DFT results

compound; symmetry; method; remark; enthalpy of formation [eV/atom]; experiment
rhombohedral Mo₂Sb₃; R3̄c, rhombohedral; DFT-PBEsol; -; 0.21; -
NbRu3; P63/mmc; PET-OMAD-S (machine-learned potential); -; -0.13; -
CdGePBi; I212121; r2SCAN+D3(BJ); doubtful: it includes the strain energy of another functional's geometry; 0.08; -
Zr3IrCo2; P-3m1; DFT-r2SCAN; doubtful: it includes the strain energy of another functional's geometry; -0.56; -
tetragonal ZnAl₂Te₄; P4̄2m, tetragonal; DFT-r2SCAN; -; -0.57; -
trigonal Ga₃Al₅N₇P; P3m1, trigonal; DFT-r2SCAN; -; -1.07; -
orthorhombic MgZnO₂; Pna2₁, orthorhombic; DFT-r2SCAN; -; -2.30; -
rhombohedral Sc₃In₃TiSe₈; R3̄m, rhombohedral; BEEF-vdW; -; -1.18; -
monoclinic ScInS₃; P2/m, monoclinic; DFT-HSE06; -; -1.11; -
cubic RhCoAl₂; Fm3̄m, cubic; DFT-r2SCAN; -; -0.84; -
Cd2Sn5S7; R3m; MACE-MPA-0 (machine-learned potential); -; -0.36; -
SrNbPSe2; P4/mmm; WC; doubtful: it includes the strain energy of another functional's geometry; -0.87; -
tetragonal MgCo₂Ge; P4/mmm, tetragonal; mBEEF; -; -0.15; -
TiPd3; Pmmn; DFT-r2SCAN; -; -0.63; TiPd3 (P63/mmc): formation enthalpy = -260 kJ/mol
tetragonal V₂Pb; I4/mmm, tetragonal; vdW-DF-C09; -; 0.27; -
LaAu2ZnIn; P4/nmm; DFT-r2SCAN; -; -0.63; -